{"formula": "Hf1 O6 Pb1 Sr1 Ti1", "sg": "I-4", "xc": "SevenNet-0+D3(BJ) (machine-learned potential)", "Γ-point frequency of the computational cell's topmost phonon branch [cm⁻¹]": 803.5}
{"formula": "1T-PtSe2", "sg": "P-3m1", "case": "neutral Pt vacancy, under -1.5% of biaxial strain in the (0001) plane, 27-atom cell", "xc": "GFN1-xTB (tight binding)", "density of states N(E) averaged over approximately E_F ± 0.4 eV [states/eV per atom]": 0.438}
{"formula": "ordered SnS1.5Se0.5", "sg": "Imm2", "xc": "PBE+D3(BJ)", "calculated bandgap energy [eV]": 0.66}
{"formula": "Au3 Lu1 Pt1 Zr1", "sg": "Cm", "xc": "SevenNet-l3i5 (machine-learned potential)", "ΔH_f [eV per atom]": -0.86}
{"formula": "Mo4 S1 Se1 Te6", "case": "Te_{Mo}^× (next to 2 Mo, 1 Se and 5 Te) in a sheet, 24 atoms per supercell", "xc": "PBEsol", "vertical distance between the top and bottom atoms [Å]": 10.96, "average outward displacement of the defect's nearest neighbors [Å]": 0.226, "max. displacement of host atoms [Å]": 0.749}
{"formula": "4H-SiC", "sg": "P63mc", "case": "neutral C interstitial, 72-atom cell", "xc": "HSE06", "remark": "doubtful", "calculated maximum bandgap in the neighbourhood of the Fermi energy [eV]": 1.177, "observed": "undoped SiC (4H polytype, P63mc): band gap = 3.26 eV"}
{"formula": "NbSiC2", "sg": "P3m1", "case": "Ga substituting for Si (site 1 of 3), 1 in 9", "xc": "AM05", "density of states N(E) averaged over approximately E_F ± 0.4 eV [states/eV per atom]": 0.357}
{"formula": "Fe1 Ni3(100) slab", "sg": "Pmmn", "case": "4.0 Å thin film", "xc": "PBE", "density of states N(E) averaged over approximately E_F ± 0.2 eV [states/eV per atom]": 1.227, "spin polarisation near the Fermi level [%]": -70.52, "largest local spin magnetic moment μ_spin [μB]": 2.989}